Pb2MoO5 in C2/m by HSE06@PBE → calculated bandgap 3.95 eV [observed: band gap 4.25 eV (single crystal, optical absorption edge)]
tetragonal Pb₂HfSnO₆ in P4/mmm by HSE06@PBE → calculated bandgap 3.62 eV
orthorhombic ordered Al₀.₇₅Ga₀.₂₅P₀.₅As₀.₅ in Fmm2 by GW (G0W0@PBEsol) → calculated bandgap 1.88 eV
orthorhombic PbSi₃C₃Sn in Pmm2 by GGA-PBEsol → calculated bandgap 0.00 eV
orthorhombic MoCr₂Ge₆ in C222, using the MoCr₂Si₆ cell parameters by HSE03 → calculated bandgap 0.86 eV
NaCl-type NaH, biaxially strained by +1% in the (001) plane, cell otherwise fixed by HSE06@PBE → calculated bandgap 4.80 eV
orthorhombic ordered Ge₀.₅Si₀.₅O₂ in Cmmm by r2SCAN meta-GGA → calculated bandgap 3.42 eV
trigonal CoNiCu in P3m1, uniaxial strain ∥ [112̄0]: -0.8% by GGA-PBE → calculated bandgap 0.00 eV
monoclinic ordered Hf₀.₅Ti₀.₅O₂ in P2₁/m by rev-vdW-DF2 → calculated bandgap 2.90 eV [observed: Hf0.5Ti0.5O2 (orthorhombic, Pbcn): optical gap 3.42 eV (nanostructure, nanocrystalline sputtered film, allowed indirect transition, optical transmission)]
tetragonal SnBi₂Te₄ in I4̄m2, using the GeBi₂Te₄ cell parameters by HSE06 hybrid DFT → calculated bandgap 0.00 eV
rhombohedral Zr₃Ge₃N₈ in R3, ε_biax = -1% in the (0001) plane by r2SCAN meta-GGA → calculated bandgap 2.67 eV
tetragonal Fe₆PtNi in P4/mmm by GGA-PBE → calculated bandgap 0.00 eV
orthorhombic TaWO₅ in Amm2, ε_biax = +4.5% in the (100) plane by r2SCAN meta-GGA → calculated bandgap 0.00 eV
monoclinic ordered Hf₀.₅Ti₀.₅Mo in P2/m, external pressure of 4.5 GPa by GGA-PBE → calculated bandgap 0.00 eV
trigonal Sb₃AlB₂P₆ in P31m by PW91 → calculated bandgap 0.00 eV
tetragonal Sn₃CGe₂ in I4̄m2, uniaxial strain ∥ [110]: +4.5% by GGA-PBEsol → calculated bandgap 0.00 eV
Ag3AsS3 in C2/c, -3% uniaxial strain along [001] by r2SCAN meta-GGA → calculated bandgap 1.94 eV [observed: unstrained Ag3AsS3 (proustite, R3c): band gap 1.85 eV (powder, diffuse reflectance spectroscopy)]
In3AlGa2P3As3 in P31m, +1% biaxial strain in the (0001) plane by HSEsol → calculated bandgap 0.55 eV
MnPSe₃, two-dimensional (2D) nanosheet by GGA-PBEsol (remark: not the ground state) → calculated bandgap 0.00 eV
monoclinic ordered Cd₀.₅Zn₀.₅Cl₂ in C2/m, ε_biax = +1.2% in the (100) plane by HSE06@PBE → calculated bandgap 4.87 eV
tetragonal ordered AlP₀.₅As₀.₅ in P4̄m2 by PBEsol0 → calculated bandgap 2.60 eV
cubic BAl₃As₄ in P4̄3m by HSE06@PBE → calculated bandgap 1.25 eV
Li2TaPO6 in R3 by GW (G0W0@PBE) → calculated bandgap 5.52 eV
tetragonal HfTaC₂ in P4̄m2, ε_biax = +1% in the (100) plane by vdW-DF → calculated bandgap 0.00 eV
Fe2Pt2PdNi in Cm, +3.6% uniaxial strain along [100] by GGA-PBE → calculated bandgap 0.00 eV
trigonal ordered InSe₀.₅S₀.₅ in P3̄m1, ε_biax = -1.5% in the (0001) plane by HSE06 hybrid DFT → calculated bandgap 1.49 eV
trigonal ordered In₀.₅Sc₀.₅N in P3m1, using the InGaN₂ cell parameters by GW (G0W0@PBE) → calculated bandgap 2.48 eV
Mg3ZnO4 in R-3m, -3% biaxial strain in the (0001) plane by GGA-PBE → calculated bandgap 3.30 eV
monoclinic ordered Ga₀.₅Al₀.₅Sb₀.₂₅As₀.₇₅ in Cm by HSE06@PBE → calculated bandgap 1.20 eV
monoclinic ordered Ge₀.₅Sn₀.₅O₂ in C2 by HSE06 hybrid DFT → calculated bandgap 4.15 eV
RbNaCO3 in P3m1 by HSE06@PBE → calculated bandgap 4.72 eV
NaInClI in P4/mmm by HSE06@PBE → calculated bandgap 1.25 eV